Simulation summary

ScCaLiF6 [P-6, No. 174]; DFT-PBEsol; ΔHf -3.68 eV atom⁻¹
Pt2ReTi3 [P4/mmm, No. 123]; DFT (LDA); ΔHf -0.77 eV atom⁻¹
Co8W [I4/mmm, No. 139]; DFT-HSE06 (remark: doubtful); ΔHf 0.00 eV atom⁻¹
Mo3NbTaAg [Cmm2, No. 35]; DFT-r2SCAN; ΔHf 0.12 eV atom⁻¹
Zn5HgS6 [P3m1, No. 156]; r²SCAN+rVV10 (remark: doubtful: it includes the strain energy of another functional's geometry); ΔHf -0.86 eV atom⁻¹
CdAgCsTe2 [I-4m2, No. 119]; DFT-r2SCAN; ΔHf -0.74 eV atom⁻¹
Mg2GaAsN4 [Pmn21]; DFT-PBEsol; ΔHf -0.56 eV atom⁻¹
TiMg2GeO6 [C2/m, No. 12]; SCAN+rVV10; ΔHf -2.80 eV atom⁻¹
Ga2AlNSb2 [Imm2]; mBEEF; ΔHf -0.18 eV atom⁻¹
Pt7CoGe2 [Cm, No. 8]; r²SCAN+rVV10; ΔHf -0.20 eV atom⁻¹
BiScBa2O6 [Fm-3m, No. 225]; rMS-RPBEl; ΔHf -2.29 eV atom⁻¹
GaInAu2O4 [Pnnm, No. 58]; TM (remark: doubtful: it includes the strain energy of another functional's geometry); ΔHf -1.11 eV atom⁻¹
Zn2AgZr [F-43m, No. 216]; DFT-PBEsol; ΔHf -0.17 eV atom⁻¹
Zn2LaBaSr8 [I4/mmm, No. 139]; r²SCAN+SOC; ΔHf 0.01 eV atom⁻¹
Sr2PbO4 (strontium orthoplumbate) [I4/mmm, No. 139]; DFT-PBEsol; ΔHf -2.03 eV atom⁻¹ [experiment: Sr2PbO4 (Pbam): formation enthalpy = -1565 kJ/mol (powder, 298.15 K, isoperibol solution calorimetry in 6M HCl)]
MnAlGe [I4mm]; DFT-HSE06 (remark: doubtful: a missing or small moment may come from starting with too little spin, or none); ΔHf 0.32 eV atom⁻¹
SnCaS3 [R-3c, No. 167]; DFT (LDA) (remark: doubtful: it includes the strain energy of another functional's geometry); ΔHf -1.05 eV atom⁻¹
TlKS5 [Cm, No. 8]; DFT (LDA); ΔHf -0.51 eV atom⁻¹
Zr3NbC2N2 [Cmmm, No. 65]; DFT-HSE06; ΔHf -1.36 eV atom⁻¹
VPt2 [Cmcm]; SevenNet-0 (machine-learned potential); ΔHf -0.56 eV atom⁻¹ [experiment: VPt2 (Immm): formation enthalpy = -111.6 kJ/mol (direct synthesis calorimetry at 1473 K)]
Pt3Ba [R-3m, No. 166]; MACE-MPA-0 (machine-learned potential); ΔHf -0.62 eV atom⁻¹
Mo3TaZr2 [P2/m, No. 10]; SevenNet-0 (machine-learned potential); ΔHf -0.03 eV atom⁻¹
GaAl3PSb3 [Amm2, No. 38]; SCAN+rVV10; ΔHf -0.21 eV atom⁻¹
HgRb2Te [Fm-3m, No. 225]; PET-OMat-S (machine-learned potential); ΔHf -0.76 eV atom⁻¹
W2GeC [P63/mmc]; DFT-PBEsol; ΔHf 0.08 eV atom⁻¹
VTi2 [P-3m1, No. 164]; DFT-PBEsol; ΔHf 0.10 eV atom⁻¹
BaSr4O5 [C2/m]; DFT-r2SCAN; ΔHf -2.92 eV atom⁻¹
Na3Ag3Sb2 [R-3m]; PET-OMat-S+D3(BJ) (machine-learned potential); ΔHf -0.23 eV atom⁻¹
SrSnO3 (strontium stannate) [Cmcm, No. 63]; SevenNet-0 (machine-learned potential); ΔHf -2.21 eV atom⁻¹
ZnCu5Se [P4/mmm, No. 123]; r²SCAN+rVV10; ΔHf -0.02 eV atom⁻¹
AlNiTa [P-6m2, No. 187]; OFR2; ΔHf -0.30 eV atom⁻¹
VB3 [R-3m]; BLYP; ΔHf -0.38 eV atom⁻¹